First-principles data

With LDA+U, we obtain for tetragonal K<sub>2</sub>MgCrF<sub>6</sub> (space group #139) (under an applied pressure of 10 GPa) a cell volume per atom of 11.7 Å^3/atom. Calculations on tetragonal ordered KTa<sub>0.5</sub>Nb<sub>0.5</sub>O<sub>3</sub> (space group #123) (under biaxial strain of -1% in the (001) plane) with PET-OMat-S (machine-learned potential) yield a strain energy of 3.664 meV/atom and a ⟨σ<sub>∥</sub>⟩ (tension positive) of -4.560 GPa. Calculations on orthorhombic SiAsCl (space group #46) (under an applied pressure of 1 GPa) with HSE06@PBE yield a theoretical E<sub>gap</sub> of 1.51 eV. With DFT-PBEsol, we obtain for rock-salt TlBr (space group Fm-3m) a cell volume per atom of 35.2 Å^3/atom. In experiments on TlBr (Pm-3m), the volume is 31.52 Å³/atom (diffraction). With DFT-PBE, we obtain for HgMgSeTe (space group R3m) (remark: doubtful: the gap is so narrow that the bands may be inverted) an electron effective mass of 0.04 m_0. Calculations on orthorhombic Pt<sub>3</sub>Ni<sub>3</sub>Al<sub>2</sub> (space group #47) (under biaxial strain of +2.4% in the (001) plane) with PET-OMat-S (machine-learned potential) yield a cell volume per atom of 13.5 Å^3/atom. Calculations on Nd3Ni2Si3 (space group Cmcm) with DFT-PBE yield an a-axis lattice constant of 4.120 Å, a unit-cell edge length b of 10.98 Å and a c-axis lattice parameter of 14.26 Å. Calculations on trigonal Mg<sub>4</sub>Ta<sub>2</sub>Se<sub>9</sub> (space group #165) with DFT-PBEsol yield a ρ<sub>calc</sub> of 5.688 g/cm^3, a nearest-neighbor distance averaged over all atoms of 2.561 Å, an a-axis lattice constant of 6.611 Å, a c-axis lattice parameter of 18.05 Å and an avg. NN distance at the Se site (4 neighbors) of 2.658 Å. Calculations on monoclinic CrS<sub>2</sub>O<sub>6</sub> (space group #14) with DFT-r2SCAN yield a maximum site-projected spin moment of 2.760 Bohr magnetons. With DFT-r2SCAN, we obtain for hexagonal ordered Ge<sub>0.5</sub>Sn<sub>0.5</sub>O<sub>2</sub> (space group #186) a ρ<sub>calc</sub> of 2.878 g/cm^3, a nearest-neighbor distance averaged over all atoms of 1.753 Å, an a-axis lattice constant of 5.930 Å, a c-axis lattice parameter of 9.674 Å and an avg. NN distance at the Sn site (4 neighbors) of 1.908 Å. Calculations on Bi2O2Se (space group I4/mmm) (+3.6% biaxial strain in the (110) plane) with GW (G0W0@PBE) yield a theoretical lowest direct bandgap of 1.673 eV. With rev-vdW-DF2, we obtain for hexagonal GaB<sub>5</sub>N<sub>3</sub>P<sub>3</sub> (space group #187) (under an applied pressure of 0.5 GPa) a hole effective mass (harmonic mean over directions) of 0.191 m_0. Calculations on orthorhombic Nb<sub>3</sub>MoS<sub>8</sub> (space group #25) (+2% strain along the [001] axis, no transverse cell relaxation) with rev-vdW-DF2 (remark: doubtful) yield a density of states within about 0.4 eV of the Fermi energy of 0.575 states/eV per atom. With DFT (LDA), we obtain for trigonal VSnPtSe<sub>6</sub> (space group #156) a net spin moment of 0.14 Bohr magnetons per atom. Calculations on tetragonal ZrCuSi<sub>2</sub> (space group #129) (under biaxial strain of -2% in the (001) plane) with PET-MAD-S 1.6 (machine-learned potential) yield a cell volume per atom of 15.2 Å^3/atom. With PET-MAD-S 1.6 (machine-learned potential), we obtain for rhombohedral Y<sub>2</sub>Ni<sub>2</sub>SiTe (space group #160) (under biaxial strain of -1% in the (0001) plane) a cell volume per atom of 19.7 Å^3/atom. Calculations on a two-dimensional (2D) nanosheet of ZrTe<sub>2</sub> (zirconium ditelluride) with DFT (LDA) yield a WF of 5.12 eV. With SevenNet-0 (machine-learned potential), we obtain for rhombohedral ScLuAlInO<sub>6</sub> (space group #146) a c<sub>44</sub> of 42.04 GPa, a ν<sub>VRH</sub> of 0.291, a longitudinal wave speed c<sub>L</sub> in a polycrystal of 6.041 km s⁻¹, an aggregate shear-wave velocity V<sub>S</sub> of 3.278 km s⁻¹ and an elastic-constant Debye temperature T<sub>D</sub> of 465.1 K. With PBE+D4, we obtain for BiSe3 (space group P4/mmm) (on the lattice of AuSe3) a theoretical E<sub>gap</sub> of 0.00 eV. Calculations on monoclinic ordered ScTa<sub>0.5</sub>Nb<sub>0.5</sub>O<sub>4</sub> (space group #3) with SevenNet-0 (machine-learned potential) yield a wavenumber of the lowest-lying optical phonon at the Brillouin zone centre (negative if imaginary) of 107.8 1/cm. Calculations on tetragonal ordered GaP<sub>0.25</sub>As<sub>0.75</sub> (space group #121) (under biaxial strain of -4.5% in the (001) plane) with DFT-PBE yield a cell volume per atom of 21.7 Å^3/atom. Calculations on tetragonal ordered PbZr<sub>0.5</sub>Ti<sub>0.5</sub>O<sub>3</sub> (space group #127) with DFT-PBEsol yield a hole effective mass (harmonic mean over directions) of 0.565 m_0 and an energy difference ΔE with respect to the I4/m ordered configuration of 6.879 meV/atom. With DFT-PBEsol, we obtain for HfSn2SiO8 (space group Cmmm) (+3% biaxial strain in the (001) plane) a static relative permittivity of 20.6. Calculations on hexagonal CdIn (space group #187) with DFT-PBE yield a ρ<sub>calc</sub> of 7.356 g/cm^3, a nearest-neighbor distance averaged over all atoms of 3.280 Å, an a-axis lattice constant of 3.280 Å, a c-axis lattice parameter of 5.505 Å and an avg. NN distance at the In site (12 neighbors) of 3.311 Å.